Simulation summary

| compound | space group | case | method | computed energy band gap [eV] | experimental value |
|---|---|---|---|---|---|
| monoclinic Zn<sub>3</sub>MgO<sub>4</sub> | Cm | (100)-plane biaxial strain: -4.5%, cell clamped out of plane | DFT (PBE) | 1.32 | Zn3MgO4 (alloy, P63mc): band gap = 3.83 eV (film, optical absorption) |